{"compound": "hexagonal lithium iodate", "method": "r²SCAN", "static dielectric constant ε0": 8, "measured": "static permittivity 6.6 (for longitudinal-wave transducer element)"}
{"compound": "Cl5Hg7InS6", "space_group": "P-1", "method": "rVV10", "mean atomic volume [Å³ per atom]": 26, "measured": "volume 25.02 Å³/atom (293 K, diffraction)"}